Compound & Space group & Case & Functional & V/N [Å³/atom] & experiment \\
\hline
Cs2NaInF6 & Fm-3m & - & DFT (r2SCAN) & 17.5 & volume 17.65 Å³/atom (diffraction) \\
cadmium tin phosphide & Pmn21 & - & SevenNet-0 (machine-learned potential) & 26.6 & - \\
NiAgMn3 & Cm & - & DFT (PBEsol) & 13.5 & - \\
A15 CoV3 & - & +1% biaxial strain parallel to (110) & PET-OMat-S (machine-learned potential) & 12.7 & - \\
CaHfPb2O6 & P4mm & - & hybrid DFT (HSE06) & 14.5 & - \\
MnZnGa4O8 & F-43m & -2% biaxial strain in the (111) plane & MACE-MPA-0 (machine-learned potential) & 10.8 & - \\
Ag-Pd-Au-Sn compound AgPd3Au2Sn8 & Pm & - & DFT (PBEsol) & 22.0 & - \\
cesium hydride & Pm-3m & +2% biaxial strain parallel to (111) & PET-OMAD-S (machine-learned potential) & 26.6 & unstrained CsH (Fm-3m): volume 32.40 Å³/atom (diffraction) \\
stannite-type Cu2SiTe4Zn & - & +0.8% biaxial strain parallel to (001) & DFT (PBEsol) & 26.1 & - \\
C2SiTi3V & Cmcm & - & vdW-DF3-opt2 & 12.1 & - \\
In6PSb5 & Pmm2 & - & DFT (r2SCAN) & 33.5 & - \\
Co-Ni-Pd compound Co6NiPd & Pm & ordered Pm structure with 67% unlike-atom pairs & DFT (PBEsol) & 11.0 & - \\